Calculated properties

Compound  Space group  Case  Theory  Remark  Highest Γ-point phonon frequency [cm^-1]  lab value
Al4Sb3P  P-43m  -2% biaxial strain in the (001) plane  PBEsol  without LO-TO splitting  376  -
Li2ClF  P4/mmm, no. 123  -1.5% strain applied along the [100] axis  PBE  without LO-TO splitting  466  -
Al4PAs3  Amm2, no. 38  sheared by +5.4% between the [001] and [010] axes  MACE-MPA-0 (machine-learned potential)  without LO-TO splitting  387  -
PtAl2  P4/mmm, no. 123  -  r2SCAN  without LO-TO splitting  336  -
AgAuCd2Bi2  R3m, no. 160  -  PET-OMat-S (machine-learned potential)  without LO-TO splitting  115  -
YGaAl2N4  Cm, no. 8  -  MACE-MPA-0 (machine-learned potential)  without LO-TO splitting  690  -
SrCd2As2  P-3m1, no. 164  fixed SrCd2Sb2 cell  SevenNet-0 (machine-learned potential)  without LO-TO splitting  134  -
Pb2ZrHfO6  P4mm, no. 99  -  PBEsol  without LO-TO splitting  787  -
PtAg3  Pm-3m, no. 221  +1.5% (001) biaxial strain  EAM (force field)  without LO-TO splitting  191  -
B2 TiZn  Pm-3m  -0.8% biaxial strain in the (001) plane  PBEsol  without LO-TO splitting  235  -
YNbO4  P-4m2, no. 115  -  SevenNet-0 (machine-learned potential)  without LO-TO splitting  633  YNbO4 (M fergusonite (monoclinic), C2/c): highest zone-centre phonon 815 cm⁻¹ (powder, Raman-active modes only, Raman spectroscopy)
In6P5Sb  Cm, no. 8  -  PET-OMAD-S (machine-learned potential)  without LO-TO splitting  322  -
B2 RuAl  Pm-3m  -0.8% uniaxial strain along [001]  PET-MAD-S 1.6 (machine-learned potential)  without LO-TO splitting  323  -
ZrAuPb2  P4/nmm, no. 129  -  PET-MAD-S 1.6 (machine-learned potential)  without LO-TO splitting  135  -
Cs2SnI6 double perovskite  -  -  PET-OMat-S (machine-learned potential)  without LO-TO splitting  147  -
IrCuAl4  P4/mmm, no. 123  -  PET-OMat-S (machine-learned potential)  without LO-TO splitting  401  -
Zn4SnSiO8  I-4  -1.5% biaxial strain in the (110) plane  PBEsol  without LO-TO splitting  862  -
TiHfCN  P4/mmm, no. 123  +1% (001) biaxial strain  PBEsol  without LO-TO splitting  651  -
Ta2Nb3C5  P-6m2, no. 187  -  PET-MAD-S 1.6 (machine-learned potential)  without LO-TO splitting  581  -
hexagonal La2O3  P-3m1  +3% biaxial strain in the (0001) plane  r2SCAN  without LO-TO splitting  435  unstrained La2O3 (P-3m1): highest zone-centre phonon 408 cm⁻¹ (single crystal, Raman spectroscopy)
rock-salt TaC  Fm-3m, no. 225  -  PBE  without LO-TO splitting  538  -
MgCdZnO3  P3m1  -  r2SCAN  without LO-TO splitting  604  -
WNi2Al  Fm-3m  on the lattice of TiNi2Al  PET-OMat-S (machine-learned potential)  without LO-TO splitting  302  -
MnNi  P-6m2, no. 187  -  MACE-MPA-0 (machine-learned potential)  not the ground state; without LO-TO splitting  247  -